DFT results

SevenNet-l3i5 (machine-learned potential) predicts that AlCu2Ti in Fm-3m, no. 225 has a volume per atom of 13.7 A^3/atom. When it is measured, the volume is 13.66 Å³/atom (diffraction).